Q: What does r²SCAN give for the (310) surface plane of A-site-ordered perovskite calcium copper ruthenate?
A: The surface energy σ is 1.55 J/m^2.

Task: estimate the HSE06 result for lanthanum palladium oxide (La₂Pd₂O₇) (Fd3̄m, No. 227).
Answer: ΔHf -1.82 eV per atom

Task: estimate the r²SCAN result for Ti₅Al₂CN₂ (R3m, No. 160).
Answer: shear modulus G 137 GPa and elastic modulus (E) 326 GPa

Q: What does r2SCAN+rVV10 give for CrOCl (chromium(III) oxychloride) (Pmmn, No. 59)?
A: The bulk modulus is 50 GPa.
Measurements on it find a bulk modulus of 29 GPa (orthorhombic FeOCl-type layered ambient phase, single crystal, single-crystal x-ray diffraction in diamond anvil cell).

Q: What does r2SCAN+rVV10 give for the (112) surface of Ba3SiO5 (I4/mcm)?
A: The surface energy σ is 0.96 J/m^2.

Q: What does r2SCAN, for its lowest face give for La₃Ge₂Si₂ (C2/m, No. 12)?
A: The surface energy γ is 0.80 J/m^2 and the work function Φ is 2.31 eV.

Q: What does r²SCAN give for intermetallic V₇Ga (Im3̄m, No. 229)?
A: The net magnetic moment μ is 0.00 μB per atom.

Task: estimate the RPBE result for the (311) surface plane of C15 TiCr₂.
Answer: RPBE adsorption energy of O -3.00 eV, RPBE adsorption energy of C -0.12 eV and difference in energy of adsorption (C minus O) at the GGA-RPBE level 2.88 eV

Q: What does r2SCAN+rVV10 give for C₄N₅S₃ (P1̄, No. 2)?
A: The ΔHf is 0.34 eV per atom.

Q: What does HSE06 give for KC₃O₄N₃ (C2/m, No. 12)?
A: The computed smallest direct band-gap energy Eg,dir is 1.91 eV.

Q: What does r2SCAN, against HSE06's band edges give for Nᵢ in barium strontium titanium oxide (Ba₇SrTi₈O₂₄) (I4mm, No. 107)?
A: The donor level below the CBM is 1.39 eV, the acceptor transition level relative to the valence band maximum is 2.25 eV and the depth ΔE of the deepest defect level from the closer of Ec and Ev is 1.39 eV.

Task: estimate the r²SCAN result for dysprosium silver arsenide (Dy₃Ag₃As₄) (I4̄3d, No. 220).
Answer: calculated density 8.70 g/cm^3 and decomposition energy ΔEd (compound minus competing phases) 319 meV per atom

Q: What does r2SCAN+rVV10 give for the (010) surface of Ag8Cd3ZrGe4Te12Se4 (Cm)?
A: The E_vac − EF is 5.08 eV.

Task: estimate the r²SCAN result for Cu2CdSiSeS3 (Cm).
Answer: calculated density 4.63 g/cm^3, decomposition energy ΔEd (compound minus competing phases) 14 meV per atom and atomization energy per atom 3.71 eV per atom

Q: What does r2SCAN+rVV10 give for In (indium) (Fm3̄m, No. 225)?
A: The ΔHf is 0.00 eV per atom.

Q: What does r²SCAN give for D019 WIr3 (P63/mmc)?
A: The calculated density is 21.88 g/cm^3, the decomposition energy ΔEd (compound minus competing phases) is -65 meV per atom, the atomization energy per atom is 7.69 eV per atom and the density of states at the Fermi energy is 0.50 per eV per atom.